HgO (P3_221, No. 154), +1.5% uniaxial strain parallel to [1-100] by MACE-MPA-0+D3(BJ) (machine-learned potential) => strain energy per atom 0.554 meV per atom, uniaxial stress σ (positive in tension) 0.699 GPa
Fe2Co4InAl (R-3m, No. 166), biaxial ε_∥ = +2.4%, (0001) plane by PBE => maximum local spin moment 2.792 μB, strain energy per atom 15.15 meV per atom, half-trace of the in-plane stress tensor (compression negative) 7.793 GPa
IrAl3 (C2/m, No. 12) by PET-OMat-S (machine-learned potential) => volume per atom 14.8 Å³/atom
MgZnO2 (P3m1) by PBE => volume per atom 12.3 Å³/atom
2H-SiC (P6_3mc, No. 186), biaxial ε_∥ = +2%, (0001) plane by PBE => calculated band gap 2.45 eV [experimental value: unstrained SiC (2H, P63mc): band gap = 3.2 eV]
Na2AgI3 (P-3m1, No. 164), biaxial ε_∥ = -0.8%, (0001) plane by PBEsol => frequency of the lowest Γ-point optical mode (negative values denote imaginary frequencies) 40.18 cm⁻¹
Si2GeSn (P-4m2), +1% biaxial strain in the (110) plane by PET-MAD-S 1.6 (machine-learned potential) (remark: without LO-TO splitting) => highest Γ-point phonon frequency 375 cm⁻¹
TaMo3CN (Cm) by PET-OMat-S (machine-learned potential) => K_0 254 GPa
Cd4GeS6 (Cc) by PET-OMat-S+D3(BJ) (machine-learned potential) => ΔH_f -0.63 eV per atom
WMo2N3 (P-6m2) by r2SCAN => N(E) within ~0.4 eV of E_F 0.455 states/eV per atom
Fe2NiNO (I4mm, No. 107), biaxial ε_∥ = -2.4%, (100) plane by SevenNet-0 (machine-learned potential) => strain energy per atom 22.14 meV per atom, half-trace of the in-plane stress tensor (compression negative) -15.24 GPa
CaCuP (P6_3/mmc, No. 194), (0001) in-plane biaxial strain of +1.5%, no out-of-plane cell relaxation by PBE => calculated band gap 0.00 eV [experimental value: CaCuP (hexagonal, planar Cu-P sheets, P63/mmc): band gap = 0.9 eV (film, optical transmission and reflection)]
LiF by MACE-MPA-0+D3(BJ) (machine-learned potential) => volume per atom 8.2 Å³/atom [experimental value: volume = 8.17 Å³/atom (diffraction)]
K2ClBr (C2/m, No. 12), +4.5% [100]/[010] shear strain by PBEsol => static ε_r 5.6
Li2ZrTeO6 (R3), +1.6% biaxial strain in the (0001) plane, other dimensions held by PBE (remark: doubtful) => harmonic mean of the directional hole effective masses 2.453 mₑ
beta-MnO2 (P4_2/mnm, No. 136) by PBEsol => volume per atom 9.1 Å³/atom [experimental value: volume = 9.26 Å³/atom (diffraction)]
B11 TiAg (P4/nmm), +0.75% uniaxial strain along [001] by EAM (force field) => volume per atom 17.7 Å³/atom [experimental value: unstrained TiAg (P4/mmm): volume = 17.17 Å³/atom (diffraction)]
ZrTi4N5 (Immm, No. 71), biaxial ε_∥ = -1%, (001) plane by PBE => N(E) within ~0.2 eV of E_F 0.423 states/eV per atom, strain energy per atom 3.644 meV per atom, half-trace of the in-plane stress tensor (compression negative) -5.497 GPa
wurtzite CdSe (P63mc) by PBEsol (remark: without LO-TO splitting) => highest Γ-point phonon frequency 186 cm⁻¹
fcc Co, magnetic ordering: ferromagnetic by PBE => a-axis lattice constant 3.529 Å, crystallographic density D_x 8.905 g/cm3, mean nearest-neighbour (NN) spacing 2.496 Å [experimental value: Co (fcc (β), Fm-3m): a = 3.55 Å (293 K); Co (fcc, Fm-3m): density = 8.8 g/cm³ (298 K)]
α-alane (AlH3), -1% uniaxial strain parallel to [0001] by LDA => calculated band gap 2.24 eV [experimental value: unstrained AlH3 (R-3c): optical gap = 3.72 eV (powder, UV-vis diffuse reflectance absorption edge)]
Al3As2Sb (P3m1, No. 156) by LDA => stiffness matrix element C13 36.47 GPa, stiffness matrix element C33 133.6 GPa, stiffness matrix element C44 32.00 GPa, Poisson's ratio (Voigt–Reuss–Hill average) 0.271, calculated Vickers hardness (empirical relation) 5.525 GPa, speed of sound (longitudinal, polycrystalline) 5.387 km s⁻¹
Sb2Te3 (R-3m, No. 166) by LDA => volume per atom 31.3 Å³/atom [experimental value: volume = 31.97 Å³/atom (302 K, diffraction)]
Na2La2Si3O10 (I4/mmm, No. 139) by PBEsol => electron band mass 0.43 mₑ